Calculated properties

monoclinic MgO4Zn3 (space group Pm) / RPBE (remark: doubtful: it includes the strain energy of another functional's geometry) / energy relative to the Pmn21 ordering: -1.978 meV atom⁻¹
cubic Ba2CrO6Re (space group Fm-3m) / DFT (PBE) (remark: doubtful) / cell volume per atom: 13.0 Å³ per atom
tetragonal Co2Cu7Fe3 (space group P-4m2), on the lattice of Fe3Co2Ni7 / RPBE / net magnetic moment μ: 0.95 μB/atom
trigonal BeCd3S2Se2 (space group P3m1), +1% biaxial strain in the (11-20) plane / DFT (PBEsol) / electron band mass: 0.12 m_e
orthorhombic Cl2Sr (space group Pnnm) / PBEsol+D3(BJ) / mean electronic dielectric constant ε∞: 2.655 / orientationally averaged refractive index in the long-wavelength limit: 1.629 [experiment: Cl2Sr (Fm-3m): refractive index 1.65 (at 589 nm); Cl2Sr (fluorite, Fm-3m): electronic permittivity 2.72]
trigonal Ga2Se3TeTl2 (space group P3m1) / MACE-MPA-0+D3(BJ) (machine-learned potential) (remark: without LO-TO splitting) / highest optical phonon frequency at Γ: 268 1/cm
rhombohedral AlGa2O6Sc (space group R3), +1.2% uniaxial strain along [0001] / DFT (PBEsol) / a-axis lattice constant: 5.029 Å / cell parameter along the c axis: 13.57 Å / theoretical density: 5.152 g/cm3 / mean nearest-neighbour distance: 1.926 Å / minimum first-shell distance around Sc: 2.027 Å / longest Sc bond length in the first coordination shell: 2.185 Å
spinel MgO4Rh2 / DFT (LDA) / calculated E_gap: 0.97 eV
orthorhombic AuIrLi (space group Imma), -3.6% uniaxial strain along [100] / DFT (PBEsol) (remark: doubtful) / unit cell dimension b: 5.462 Å
VMoZn6 (space group P4/mmm) / DFT (PBE) / density of states within about 0.2 eV of the Fermi energy: 0.310 states/eV per atom
B2 MnNi (space group Pm-3m), +2.4% biaxial strain in the (110) plane, other dimensions held / PET-OMat-S (machine-learned potential) (remark: not the ground state) / E_strain: 14.77 meV atom⁻¹ / mean biaxial stress (tension positive): 7.528 GPa
tetragonal AgAuCa2Sb4 (space group P-4m2), on the lattice of La2AuAgSb4 / DFT (PBEsol) / density of states within about 0.2 eV of the Fermi energy: 0.540 states/eV per atom
cubic K2O6SbTa (space group Fm-3m) / PET-OMAD-S (machine-learned potential) / G_VRH: 114.8 GPa / Young's modulus (Voigt–Reuss–Hill average): 282.3 GPa / elastic stiffness coefficient c11: 379.6 GPa / elastic stiffness coefficient c12: 70.54 GPa / elastic stiffness coefficient c44: 94.00 GPa / Voigt-Reuss-Hill Poisson ratio ν_VRH: 0.229
trigonal AlIn3N4 (space group P3m1) / MACE-MPA-0 (machine-learned potential) / bulk modulus B: 131 GPa
orthorhombic Mg7PbSe6Te2 (space group Amm2), -2.4% uniaxial strain along [001] / PET-MAD-S 1.6 (machine-learned potential) / E_strain: 1.112 meV atom⁻¹ / axial stress under uniaxial loading (tensile positive): -0.490 GPa
HfTiS4 (space group P-3m1) / PBE+D3(BJ) (remark: doubtful: the gap is so narrow that the bands may be crossed or inverted) / calculated minimum vertical band gap: 0.367 eV
monoclinic MgO6Si2Zn (space group C2/c), +2.25% shear strain between [100] and [010] / DFT (PBEsol) / E_strain: 1.064 meV atom⁻¹ / shear stress τ: 1.378 GPa
orthorhombic O4ScTa (space group Cmc21), +1.5% uniaxial strain along [010] / DFT (r2SCAN) / calculated minimum vertical band gap: 3.933 eV
TiSiC2 (space group P3m1) / DFT (PBEsol) (remark: doubtful) / electron band mass: 0.75 m_e
zircon-type LuO4P (space group I41/amd), at 10 GPa / DFT (PBEsol) / a-axis lattice constant: 6.647 Å / cell parameter along the c axis: 5.883 Å / theoretical density: 6.898 g/cm3 / mean nearest-neighbour distance: 1.643 Å / minimum first-shell distance around O: 1.534 Å / longest O bond length in the first coordination shell: 1.534 Å [experiment: LuO4P (I41/amd) at ambient pressure: density 6.53 g/cm³; LuO4P (zircon, I41/amd) at ambient pressure: a = 6.79, c = 5.956 Å (298 K, powder XRD Rietveld)]
tetragonal AsCr2 (space group P4/nmm) / MACE-MPA-0 (machine-learned potential) / cell volume per atom: 13.2 Å³ per atom [experiment: volume 13.64 Å³/atom (diffraction)]
δ-MoN (space group P63mc), started as P63mc / DFT (PBE) / calculated E_gap: 0.00 eV [experiment: band gap 0 eV (a metal, no gap)]
2H delafossite AlCuO2, +1.2% biaxial strain in the (0001) plane / rigid-ion Morse (force field) / E_strain: 3.321 meV atom⁻¹ / mean biaxial stress (tension positive): 4.399 GPa
Ta2Nb4O15 (space group Cm) / DFT (PBEsol) / heat of formation: -2.78 eV per atom